Simulation summary

rhombohedral Ba₂BiCl (R-3m) | HSE06 | computed minimum direct energy gap 1.43 eV | computed Eg (with SOC) 0.75 eV | computed minimum direct band gap with spin-orbit coupling 1.10 eV
BiMnVO5 (P-1) | HSE06 | computed minimum direct energy gap 2.27 eV | computed Eg (with SOC) 2.18 eV; vs expt.: band gap = 1.8 eV (powder, diffuse reflectance)
triclinic InV₂O₆ (P-1) | HSE06 | computed minimum direct energy gap 2.30 eV
rhombohedral RbCo₂SbBr₈ (R-3) | r2SCAN+U+rVV10 | computed minimum direct energy gap 2.48 eV | computed Eg (with SOC) 2.37 eV